Simulation summary

| compound | space group | method | remark | E_form [eV atom⁻¹] | measured |
|---|---|---|---|---|---|
| PtZn8 | I4/mmm | GGA-PBEsol | - | -0.1 | - |
| anti-rutile Ti2N | - | BEEF-vdW | doubtful: it includes the strain energy of another functional's geometry | -1.3 | formation enthalpy = -397.4 kJ/mol (handbook value quoted as experimental) |
| CaLa2Pd | Pnma | PET-OMAD-S (machine-learned potential) | - | -0.4 | - |
| GeSiO4 | Pmmm | HSE | - | -2.2 | - |